We ran DFT-r2SCAN on the point defect Mn_Fe in CaFeO5Sb [C2/c] (on 1 of 4 sublattice sites) and found that its calculated widest band gap in the vicinity of the Fermi level is 1.084 eV and its calculated HOMO-LUMO gap is 1.084 eV.

We ran DFT-r2SCAN on CsBaIrH6 [F-43m] and found that its calculated widest band gap in the vicinity of the Fermi level is 3.129 eV and its calculated HOMO-LUMO gap is 3.129 eV.

When Ba substituting for Rb in RbCuO2 [C2/c] (1 in 8) is calculated with r2SCAN+D3(BJ)-ATM, the calculated widest band gap in the vicinity of the Fermi level is 0.960 eV and the calculated HOMO-LUMO gap is 0.081 eV.

We ran PBEsol0 on the point defect Re_Ru in La2LiO6Ru [C2/m] (on 1 of 4 sublattice sites) (remark: not the ground state; doubtful) and found that its calculated widest band gap in the vicinity of the Fermi level is 0.785 eV, its calculated HOMO-LUMO gap is 0.000 eV, its cell spin magnetic moment is 7 Bohr magnetons and its largest local spin magnetic moment μ_spin is 1.990 Bohr magnetons.

When ordered Mg0.5Hg0.5I [P63/mmc] is calculated with DFT-HSE06, the calculated widest band gap in the vicinity of the Fermi level is 3.581 eV and the calculated HOMO-LUMO gap is 3.581 eV.

When Be3S2Se2Zn [Cmm2] is calculated with evGW0@r2SCAN, the calculated widest band gap in the vicinity of the Fermi level is 3.685 eV and the calculated HOMO-LUMO gap is 3.685 eV.

We ran DD-r2SCANH on 2H-BaNiO3 [P63/mmc] and found that its calculated widest band gap in the vicinity of the Fermi level is 3.595 eV and its calculated HOMO-LUMO gap is 3.595 eV.

We ran DFT-HSE06 on the point defect Cd_Ga (site 4 of 6) in a sheet of Ga3S2Se (on 1 of 18 sublattice sites) and found that its calculated widest band gap in the vicinity of the Fermi level is 1.683 eV, its calculated HOMO-LUMO gap is 0.965 eV, its cell spin magnetic moment is 1 Bohr magnetons and its largest local spin magnetic moment μ_spin is 0.127 Bohr magnetons.

When Pb substituting for P (site 1 of 3) in SrP2 [P21/c] (1 in 24) is calculated with DFT-HSE06, the calculated widest band gap in the vicinity of the Fermi level is 0.821 eV and the calculated HOMO-LUMO gap is 0.000 eV. Experiment gives undoped SrP2 (P21/c) a band gap of 1.3 eV (UV-vis spectroscopy).

When the point defect N_S (site 3 of 5) in In2Rb4S5 [P-1] (dopant: N, 5%) is calculated with r2SCAN0, the calculated widest band gap in the vicinity of the Fermi level is 3.633 eV, the calculated HOMO-LUMO gap is 3.633 eV, the cell spin magnetic moment is 1 Bohr magnetons and the largest local spin magnetic moment μ_spin is 0.621 Bohr magnetons.

We ran DFT-PBEsol on the point defect Zr_V in Co5Sb5V4 [I-4] (on 1 of 8 sublattice sites) and found that its calculated widest band gap in the vicinity of the Fermi level is 0.590 eV and its calculated HOMO-LUMO gap is 0.000 eV.

We ran revTPSS on the neutral point defect Zr_Hf in ordered Hf0.5Zr0.5GeO4 [Pm] (48-atom host supercell) and found that its calculated widest band gap in the vicinity of the Fermi level is 2.293 eV and its calculated HOMO-LUMO gap is 2.293 eV.